Computed values

With PET-OMAD-S (machine-learned potential), we obtain for tetragonal ordered GeTe0.5S0.5 [P4/mmm] an average volume per atom of 23 Å^3/atom.

Calculations on orthorhombic AlB3P4 [Pmm2] (at p = 1.5 GPa) with GFN1-xTB (tight binding) yield a frequency of the lowest Γ-point optical mode (negative values denote imaginary frequencies) of -309.1 cm-1.

With DFT (PBE), we obtain for orthorhombic CoPd5Bi2 intermetallic [Pmma] a highest spin magnetic moment among all atomic sites of 1.790 μ_B.

With RPBE, we obtain for orthorhombic Ta2W3Re intermetallic [Cmm2] (remark: doubtful: it includes the strain energy of another functional's geometry) a ΔHf of 0.0 eV/atom.

With TPSS, we obtain for trigonal ordered MgS0.5Se0.5 [P3m1] a calculated direct gap Eg,dir of 3.049 eV.

With r2SCAN+rVV10, we obtain for tetragonal ordered Sn0.5Ge0.5Te [P4mm] an average volume per atom of 31 Å^3/atom.

Calculations on zinc blende GaN [F-43m] with RPBE yield a direction-averaged hole mass mh (harmonic mean) of 0.365 m0. Measurements on GaN (wurtzite, P63mc) find a hole mass of 0.8 m_e (approximate).

Calculations on tetragonal lanthanum palladium arsenide (LaPd2As2) [I4/mmm] ((001) in-plane biaxial strain of -1%) with DFT (PBE) yield an average volume per atom of 20 Å^3/atom.

Calculations on tetragonal potassium magnesium antimonide (KMgSb) [P4/nmm] ((001) in-plane biaxial strain of -1.5%) with DFT-LDA (remark: doubtful) yield a direction-averaged hole mass mh (harmonic mean) of 0.482 m0.

With DFT (PBE), we obtain for rhombohedral MgZn4S3Se2 [R3m] (uniaxial strain ε = -1.2% along [1-100]) a c-axis lattice parameter of 48.77 Å, a mass density of 4.074 g/cm³, an average nearest-neighbour interatomic distance of 2.399 Å, a shortest S–neighbor distance in the first coordination shell of 2.353 Å, a distance from sulfur to the furthest atom in its first coordination sphere of 2.471 Å and an average strain perpendicular to the loading direction of 0.367 %.

Calculations on rhombohedral zirconium niobium tungsten carbide (Zr2Nb2WC5) [R-3m] with revPBE yield an average volume per atom of 12 Å^3/atom.

With PET-OMAD-S (machine-learned potential), we obtain for Al (uniaxial strain ε = +2% along [111]) an average volume per atom of 16 Å^3/atom. When unstrained Al (Fm-3m) is measured, the volume is 16.60 Å³/atom (diffraction).